DFT results

CaO6Br2 [C2/c]; TPSS (remark: doubtful: it includes the strain energy of another functional's geometry); E_form -0.60 eV atom⁻¹; vs experiment: CaO6Br2 (phase not stated): formation enthalpy -171.8 kcal/mol, or -0.8278 eV/atom
NbTa2AsO10 [Cm]; DFT-PBEsol; E_form -2.40 eV atom⁻¹
AgS2TaO7 [Cmcm]; DFT-r2SCAN (remark: doubtful: it includes the strain energy of another functional's geometry); E_form -1.67 eV atom⁻¹
Ga2Mo2C [P6_3/mmc]; DFT (LDA) (remark: doubtful: it includes the strain energy of another functional's geometry); E_form -0.20 eV atom⁻¹
InPt6Ni [P4/mmm]; PET-OMat-S (machine-learned potential); E_form -0.19 eV atom⁻¹
C2H6O2S [Cmcm]; rVV10; E_form -0.50 eV atom⁻¹; vs experiment: formation enthalpy -449.8 kJ/mol, or -0.4238 eV/atom (quoted from NIST WebBook)
Cd2Ba3P4 [C2/m]; DFT-PBEsol; E_form -0.74 eV atom⁻¹
Ta3Pb4NaO12 [Im-3m]; DFT-HSE06; E_form -2.03 eV atom⁻¹